First-principles data

At the CHGNet 0.3.0+D3(BJ) (machine-learned potential) level, AlInP2 in P-4m2, tetragonal (+1% biaxial strain in the (001) plane) shows an average volume per atom of 22.3 Å3/atom. According to PET-MAD-S 1.6 (machine-learned potential), NiSi in Pmmn, orthorhombic (-1.2% biaxial strain in the (100) plane) has an average volume per atom of 11.3 Å3/atom. As measured, unstrained NiSi (Pnma) has a volume of 12.09 Å³/atom (diffraction). At the RPBE level, α-NiS in P63/mmc, hexagonal (-1% biaxial strain in the (0001) plane) shows an average volume per atom of 13.5 Å3/atom. In experiments on unstrained NiS (P63/mmc), the volume is 13.71 Å³/atom (300 K, diffraction). According to DFT-PBEsol, TaRu2VO8 in Cmm2, orthorhombic has an average volume per atom of 10.4 Å3/atom. At the DFT-PBE level, In2AgRbBr8 in P-1, triclinic (at 4 GPa) shows an average volume per atom of 28.8 Å3/atom. At the DFT-PBEsol level, InScO3 in R3c, rhombohedral (+1.5% biaxial strain in the (10-10) plane) shows an average volume per atom of 12.4 Å3/atom. At the PET-MAD-S 1.6 (machine-learned potential) level, RbTe2Se6 in R-3m (at 2 GPa) shows an average volume per atom of 32.4 Å3/atom. At the DFT-PBEsol level, vacancy-ordered double perovskite Cs2TeCl6 shows an average volume per atom of 31.6 Å3/atom. Experiment gives it a volume of 31.65 Å³/atom (diffraction). According to DFT-PBE, MgZn3O4 in P3m1 has an average volume per atom of 12.3 Å3/atom. At the PET-MAD-S 1.6 (machine-learned potential) level, CdAl2S4 in Fd-3m, cubic (at 1.5 GPa) shows an average volume per atom of 19.2 Å3/atom. In the lab, CdAl2S4 (I-4) at ambient pressure shows a volume of 22.82 Å³/atom (diffraction). At the PET-OMat-S (machine-learned potential) level, Ni6PtCo in Pmm2, orthorhombic shows an average volume per atom of 11.5 Å3/atom. At the DFT (LDA) level, hcp Mg shows an average volume per atom of 21.6 Å3/atom. Measurements on it find a volume of 23.79 Å³/atom (diffraction). At the PET-MAD-S 1.6 (machine-learned potential) level, PbSiGe2 in P3m1, trigonal (at 4.5 GPa) shows an average volume per atom of 24.6 Å3/atom. According to DFT-PBE, GaAlN2 in P3m1, trigonal has an average volume per atom of 11.2 Å3/atom. According to PET-OMat-S (machine-learned potential), CsCl-type AlNi (-1% uniaxial strain along [110]) has an average volume per atom of 12.0 Å3/atom. As measured, unstrained AlNi (Pm-3m) has a volume of 11.96 Å³/atom (diffraction). According to DFT-PBE, ReCrSr2O6 in Fm-3m, cubic (+3% biaxial strain in the (111) plane) (remark: doubtful) has an average volume per atom of 12.6 Å3/atom.